Simulation summary

ZrTaGa<sub>4</sub> in No. 51 by r2SCAN → V/N 17 Å3/atom
Li<sub>4</sub>MgGa<sub>2</sub>SnO<sub>8</sub> in No. 12 by r2SCAN → V/N 9 Å3/atom
Cs<sub>4</sub>Bi<sub>2</sub>O<sub>5</sub> in No. 2 by r2SCAN+rVV10 → V/N 25 Å3/atom
HfNiSb in P63/mmc, no spin by r2SCAN → V/N 19 Å3/atom
Zn2ZrTiN4 in Pc by HSE06 → V/N 12 Å3/atom
half-Heusler TiPtSn in No. 216 by r2SCAN → V/N 20 Å3/atom [experiment: volume 19.48 Å³/atom (diffraction)]
Bi<sub>2</sub>Zr<sub>5</sub>O<sub>13</sub> in No. 2 by r2SCAN → V/N 13 Å3/atom
Fe3CuAl4 in P4/mmm by r2SCAN → V/N 13 Å3/atom
Ti3O4 in C2/m by r2SCAN+U → V/N 11 Å3/atom
Ti<sub>48</sub>Si<sub>15</sub>Bi in No. 187 by r2SCAN → V/N 16 Å3/atom
BaPaWN<sub>4</sub> in No. 129 by r2SCAN+rVV10 → V/N 15 Å3/atom
Mn<sub>4</sub>Pd<sub>2</sub>Ge<sub>3</sub> in No. 38 by r2SCAN → V/N 15 Å3/atom
ScRhO<sub>3</sub> in No. 14 by r2SCAN → V/N 11 Å3/atom
Cu<sub>2</sub>Ga<sub>4</sub>(NH<sub>3</sub>)<sub>2</sub>Se<sub>7</sub> in No. 44 by rev-vdW-DF2 → V/N 18 Å3/atom
BaSrO<sub>2</sub> in No. 166 by r2SCAN → V/N 19 Å3/atom
Ca<sub>16</sub>Ti<sub>15</sub>TeO<sub>48</sub> in No. 2, NM calculation by r2SCANh → V/N 11 Å3/atom